C6H6Cl2CuN4 (P21): calculated and measured properties

Volume
- calculated, r2SCAN+rVV10: 11.01 Å³/atom
- experiment: 11.55 Å³/atom (298 K, diffraction)